Computed values

- hexagonal AlTl3 [P-6m2, no. 187], under 1 GPa: PW91 mean Fermi velocity 8.813 10⁵ m/s
- Heusler Co2FeSi: PW91 mean Fermi velocity 2.446 10⁵ m/s, largest spin moment on one atom 2.639 μB [measured: ordered moment 2.6 μB (L2_1 full Heusler, for Fe, 300 K, XMCD at L2)]
- TlHg3 [Pm-3m], on the lattice of MgHg3: PBE (remark: doubtful) mean Fermi velocity 13.62 10⁵ m/s
- CoNiSi [F-43m]: LDA mean Fermi velocity 2.143 10⁵ m/s
- cubic ordered Mo0.25W0.75 [Fm-3m, no. 225], in the Nb3Mo lattice: PBE (remark: doubtful) mean Fermi velocity 4.724 10⁵ m/s
- NaCl-type CdSe: RPBE mean Fermi velocity 3.952 10⁵ m/s
- tetragonal AgCd2Sr [P4/mmm, no. 123], in the SrIn2Ag lattice: PBE+D4 mean Fermi velocity 5.675 10⁵ m/s
- Pd3Sn [P-6m2]: LDA mean Fermi velocity 3.918 10⁵ m/s
- Sb [Pm-3m]: MS2 mean Fermi velocity 15.92 10⁵ m/s
- cubic AlNi3 [Fm-3m, no. 225]: PBE mean Fermi velocity 2.983 10⁵ m/s
- tetragonal CoFeMn2 [P4/mmm, no. 123], +2% [001] uniaxial strain: PBEsol mean Fermi velocity 2.474 10⁵ m/s, spin polarisation near the Fermi level 74.68 %, largest spin moment on one atom 2.318 μB, energy relative to the unstrained cell 2.132 meV/atom, uniaxial stress, positive in tension 3.027 GPa
- orthorhombic ordered In0.75Ga0.25 [Cmmm, no. 65]: LDA (remark: doubtful) mean Fermi velocity 11.32 10⁵ m/s